Crystal & Symmetry & Case & Theory & Remark & Result & measured \\
\hline
Si3C2Ge & Cm & -1.5% biaxial strain parallel to (001) & GGA-PBEsol & - & lattice parameter a 17.12 angstrom; cell parameter along the b axis 3.184 angstrom; cell parameter along the c axis 5.962 angstrom; ρ 3.877 g/cm3; mean nearest-neighbour distance 1.958 angstrom; shortest C–neighbor distance in the first coordination shell 1.865 angstrom & - \\
alpha-rhombohedral B & - & +1.6% biaxial strain parallel to (11-20) & HSE & - & lattice parameter a 4.931 angstrom; cell parameter along the c axis 12.70 angstrom; ρ 2.442 g/cm3; mean nearest-neighbour distance 1.729 angstrom; shortest B–neighbor distance in the first coordination shell 1.687 angstrom; d_max from B to its first coordination shell 2.040 angstrom & unstrained B (α-rhombohedral, R-3m): a = 4.908, c = 12.567 Å (hexagonal cell); unstrained B (β, R-3m): density = 2.34 g/cm³ (single crystal, 293 K) \\
TaCo5Al4 & P4/mmm & pressure: 6 GPa & r²SCAN & - & lattice parameter a 2.770 angstrom; cell parameter along the c axis 14.90 angstrom; ρ 8.477 g/cm3; mean nearest-neighbour distance 2.431 angstrom; shortest Al–neighbor distance in the first coordination shell 2.404 angstrom; d_max from Al to its first coordination shell 2.438 angstrom & - \\
MnOs3Al2 & Cmmm & pressure: 8 GPa & GGA-PBEsol & - & lattice parameter a 4.176 angstrom; cell parameter along the b axis 12.50 angstrom; cell parameter along the c axis 2.948 angstrom; ρ 14.67 g/cm3; mean nearest-neighbour distance 2.535 angstrom; mean first-shell distance ⟨R⟩ for the Os site 2.689 angstrom & - \\
Al5Ga2P6As & R3m & at 3 GPa & HSE & - & lattice parameter a 3.845 angstrom; cell parameter along the c axis 65.92 angstrom; ρ 3.158 g/cm3; mean nearest-neighbour distance 2.347 angstrom; shortest As–neighbor distance in the first coordination shell 2.385 angstrom; d_max from As to its first coordination shell 2.423 angstrom & - \\
Li2CaY3S6 & C2/m & - & r²SCAN & - & lattice parameter a 6.752 angstrom; cell parameter along the b axis 11.70 angstrom; cell parameter along the c axis 6.774 angstrom; ρ 3.376 g/cm3; mean nearest-neighbour distance 2.739 angstrom; conventional unit cell angle β 109.4 degrees & - \\
PdNi2AgIn2 & Cmmm & - & r²SCAN & - & lattice parameter a 5.490 angstrom; cell parameter along the b axis 9.040 angstrom; cell parameter along the c axis 4.318 angstrom; ρ 8.698 g/cm3; mean nearest-neighbour distance 2.626 angstrom & - \\
SnMoS2Se2 & Pm & pressure: 4 GPa & r2SCAN+rVV10 & - & lattice parameter a 5.459 angstrom; cell parameter along the b axis 3.475 angstrom; cell parameter along the c axis 6.570 angstrom; ρ 5.823 g/cm3; mean nearest-neighbour distance 2.468 angstrom; shortest S–neighbor distance in the first coordination shell 2.287 angstrom & - \\
ilmenite-type ZnSnO3 & - & under uniaxial strain of -1% in the [0001] direction & r²SCAN & - & lattice parameter a 5.322 angstrom; cell parameter along the c axis 13.94 angstrom; ρ 6.766 g/cm3; mean nearest-neighbour distance 2.032 angstrom; shortest Zn–neighbor distance in the first coordination shell 2.030 angstrom; d_max from Zn to its first coordination shell 2.287 angstrom & unstrained ZnSnO3 (R-3): a = 5.284, c = 14.091 Å (powder, X-ray diffraction) \\
C10H4F2O2S & Pnma & at 3 GPa & HSE06+D3 & - & lattice parameter a 19.46 angstrom; cell parameter along the b axis 11.10 angstrom; cell parameter along the c axis 3.453 angstrom; ρ 2.014 g/cm3; mean nearest-neighbour distance 1.255 angstrom; shortest F–neighbor distance in the first coordination shell 1.349 angstrom & C10H4F2O2S (Pnma): a = 19.837, b = 11.59, c = 3.708 Å (120 K, diffraction, on the paper's own axes) \\
YTaGe & P4/nmm & - & r²SCAN & - & lattice parameter a 4.030 angstrom; cell parameter along the c axis 7.785 angstrom; ρ 8.998 g/cm3; mean nearest-neighbour distance 2.841 angstrom & - \\
Cd5Hg3S8 & P3m1 & -0.8% biaxial strain parallel to (11-20) & r²SCAN & - & lattice parameter a 4.166 angstrom; cell parameter along the c axis 26.98 angstrom; ρ 5.766 g/cm3; mean nearest-neighbour distance 2.548 angstrom; shortest Hg–neighbor distance in the first coordination shell 2.558 angstrom; d_max from Hg to its first coordination shell 2.572 angstrom & - \\
Al & - & - & r²SCAN & - & lattice parameter a 3.989 angstrom; ρ 2.823 g/cm3; mean nearest-neighbour distance 2.821 angstrom & a = 4.05 Å (fcc, 298 K, X-ray diffraction), density = 2.7 g/cm³ (fcc) \\
Na2Ga2SeTe3 & Fmm2 & +2.4% biaxial strain parallel to (010) & GGA-PBEsol & - & lattice parameter a 6.813 angstrom; cell parameter along the b axis 11.22 angstrom; cell parameter along the c axis 11.48 angstrom; ρ 4.899 g/cm3; mean nearest-neighbour distance 2.768 angstrom; shortest Ga–neighbor distance in the first coordination shell 2.463 angstrom & - \\
C8H5NiS5 & P21 & pressure: 1.5 GPa & r2SCAN+D3(BJ) & - & lattice parameter a 5.646 angstrom; cell parameter along the b axis 7.555 angstrom; cell parameter along the c axis 11.33 angstrom; ρ 2.213 g/cm3; mean nearest-neighbour distance 1.356 angstrom; shortest Ni–neighbor distance in the first coordination shell 2.054 angstrom & C8H5NiS5 (P21): a = 5.918, b = 7.933, c = 11.732 Å (293 K, X-ray diffraction, on the paper's own axes) \\
orthorhombic WP & - & - & r²SCAN & - & lattice parameter a 5.738 angstrom; cell parameter along the b axis 3.270 angstrom; cell parameter along the c axis 6.206 angstrom; ρ 12.26 g/cm3; mean nearest-neighbour distance 2.461 angstrom; shortest W–neighbor distance in the first coordination shell 2.461 angstrom & a = 5.717, b = 3.238, c = 6.219 Å (diffraction, on the paper's own axes), density = 12.4 g/cm³ \\
Ti2Ag & Fmmm & - & GGA-PBEsol & - & lattice parameter a 4.090 angstrom; cell parameter along the b axis 4.099 angstrom; cell parameter along the c axis 11.88 angstrom; ρ 6.791 g/cm3; mean nearest-neighbour distance 2.807 angstrom & - \\
Mn3Ge & P63/mmc & at 8 GPa & GGA-PBEsol & - & lattice parameter a 5.026 angstrom; cell parameter along the c axis 4.060 angstrom; ρ 8.880 g/cm3; mean nearest-neighbour distance 2.453 angstrom; shortest Ge–neighbor distance in the first coordination shell 2.513 angstrom; d_max from Ge to its first coordination shell 2.522 angstrom & Mn3Ge (hexagonal DO19, P63/mmc) at ambient pressure: a = 5.36, c = 4.32 Å \\
Zn2SnGeAsSb3 & P1 & at 1.5 GPa & GGA-PBEsol & - & lattice parameter a 6.019 angstrom; cell parameter along the b axis 6.032 angstrom; cell parameter along the c axis 7.354 angstrom; ρ 5.794 g/cm3; mean nearest-neighbour distance 2.515 angstrom; shortest Sb–neighbor distance in the first coordination shell 2.579 angstrom & - \\
MgCd2Sc6In3 & C2/m & - & r²SCAN & - & lattice parameter a 10.02 angstrom; cell parameter along the b axis 7.071 angstrom; cell parameter along the c axis 7.907 angstrom; ρ 5.384 g/cm3; mean nearest-neighbour distance 3.032 angstrom; conventional unit cell angle β 108.1 degrees & - \\
Na2HCl & P4/mmm & - & HSE & - & lattice parameter a 3.823 angstrom; cell parameter along the c axis 5.392 angstrom; ρ 1.738 g/cm3; mean nearest-neighbour distance 2.696 angstrom & - \\
V4TiC5 & R-3m & pressure: 1.5 GPa & r²SCAN & - & lattice parameter a 2.950 angstrom; cell parameter along the c axis 36.14 angstrom; ρ 5.700 g/cm3; mean nearest-neighbour distance 2.075 angstrom; shortest Ti–neighbor distance in the first coordination shell 2.126 angstrom; d_max from Ti to its first coordination shell 2.126 angstrom & - \\
BiSbO4 & Cmmm & - & r²SCAN & - & lattice parameter a 7.138 angstrom; cell parameter along the b axis 7.343 angstrom; cell parameter along the c axis 3.267 angstrom; ρ 7.655 g/cm3; mean nearest-neighbour distance 2.046 angstrom & - \\
AlAsO4 & C2221 & - & HSE & - & lattice parameter a 7.312 angstrom; cell parameter along the b axis 7.322 angstrom; cell parameter along the c axis 7.266 angstrom; ρ 2.833 g/cm3; mean nearest-neighbour distance 1.686 angstrom; shortest O–neighbor distance in the first coordination shell 1.674 angstrom & AlAsO4 (trigonal, P3121): density = 3.25 g/cm³ (298 K) \\
HgMoF6 & R-3m & - & rev-vdW-DF2 & doubtful & lattice parameter a 5.620 angstrom; cell parameter along the c axis 15.98 angstrom & - \\
Nb3Co2NiSi3 & P3m1 & under uniaxial strain of -1% in the [0001] direction & r²SCAN & - & lattice parameter a 3.867 angstrom; cell parameter along the c axis 10.44 angstrom; ρ 6.627 g/cm3; mean nearest-neighbour distance 2.402 angstrom; shortest Co–neighbor distance in the first coordination shell 2.365 angstrom; d_max from Co to its first coordination shell 2.864 angstrom & - \\
Tl2BiO5 & C2/c & under uniaxial strain of -1.5% in the [100] direction & r²SCAN & - & lattice parameter a 11.37 angstrom; cell parameter along the b axis 5.828 angstrom; cell parameter along the c axis 7.813 angstrom; ρ 9.510 g/cm3; mean nearest-neighbour distance 2.190 angstrom; shortest O–neighbor distance in the first coordination shell 2.162 angstrom & - \\
Ti2AlC MAX phase & - & - & r²SCAN & - & lattice parameter a 3.055 angstrom; cell parameter along the c axis 13.72 angstrom; ρ 4.037 g/cm3; mean nearest-neighbour distance 2.299 angstrom; shortest C–neighbor distance in the first coordination shell 2.103 angstrom; d_max from C to its first coordination shell 2.103 angstrom & a = 3.04, c = 13.6 Å (powder, XRD), density = 4.11 g/cm³ \\
NiAl2S4 & C2/m & - & GGA-PBEsol & - & lattice parameter a 12.11 angstrom; cell parameter along the b axis 3.482 angstrom; cell parameter along the c axis 5.919 angstrom; ρ 3.587 g/cm3; mean nearest-neighbour distance 2.350 angstrom; conventional unit cell angle β 116.6 degrees & - \\
HfMo2Se8 & P-3m1 & - & r2SCAN+D3(BJ) & - & lattice parameter a 7.530 angstrom; cell parameter along the c axis 6.342 angstrom; ρ 5.343 g/cm3; mean nearest-neighbour distance 2.323 angstrom & - \\
AlGaSSe2 & Cc & - & HSE & - & lattice parameter a 6.792 angstrom; cell parameter along the b axis 11.41 angstrom; cell parameter along the c axis 6.793 angstrom; ρ 3.882 g/cm3; mean nearest-neighbour distance 2.287 angstrom; conventional unit cell angle β 111.3 degrees & - \\
Ti3MnPd4 & P4/mmm & -2.4% biaxial strain in the (001) plane & r²SCAN & - & lattice parameter a 3.034 angstrom; cell parameter along the c axis 12.71 angstrom; ρ 8.865 g/cm3; mean nearest-neighbour distance 2.606 angstrom; shortest Pd–neighbor distance in the first coordination shell 2.620 angstrom; d_max from Pd to its first coordination shell 3.413 angstrom & - \\